Simulation summary

As measured, CaAlTaO5 (P21/c) has a volume of 12.47 Å³/atom (170 K, diffraction). According to PBEsol, CaAlTaO5 in C2/c has a volume of 12.5 A^3/atom. According to r2SCAN+SOC, tetragonal GaGeInTe3 in I4mm, no. 107 (+1% biaxial strain in the (100) plane) has a volume of 28.6 A^3/atom. At the r²SCAN level, monoclinic Ge2Si2TiV in C2, no. 5 shows a volume of 14.2 A^3/atom. At the PET-OMat-S+D3(BJ) (machine-learned potential) level, trigonal GaIn2N3 in P-3m1, no. 164 (-0.75% uniaxial strain along [0001]) shows a volume of 11.6 A^3/atom. According to r²SCAN, monoclinic BrHSTl2 in P21/m, no. 11 has a volume of 27.2 A^3/atom. At the r2SCAN+rVV10 level, tetragonal AlSr in I4/mmm, no. 139 shows a volume of 30.2 A^3/atom. At the PET-OMAD-S (machine-learned potential) level, tetragonal CaIrN in P42/mmc, no. 131 (remark: doubtful: it relaxed to a cell whose proportions differ from the given one's by over 8%) shows a volume of 15.1 A^3/atom. At the PET-MAD-S 1.6 (machine-learned potential) level, La2Zr2O5Se2 in I4/mmm (at 6 GPa) shows a volume of 17.9 A^3/atom. According to PET-OMat-S (machine-learned potential), BeZnTe2 in P3m1 has a volume of 26.1 A^3/atom. At the BEEF-vdW level, monoclinic LiS7Se in Cm, no. 8 shows a volume of 23.0 A^3/atom. At the HSE06 level, CaMnF6 in R-3 (-3% uniaxial strain along [0001]) shows a volume of 15.7 A^3/atom. Experimentally, unstrained Ga2O3 (C2/m) has a volume of 10.44 Å³/atom (273 K, diffraction). According to WC, β-Ga2O3 in C2/m (+1% uniaxial strain along [010]) has a volume of 10.7 A^3/atom.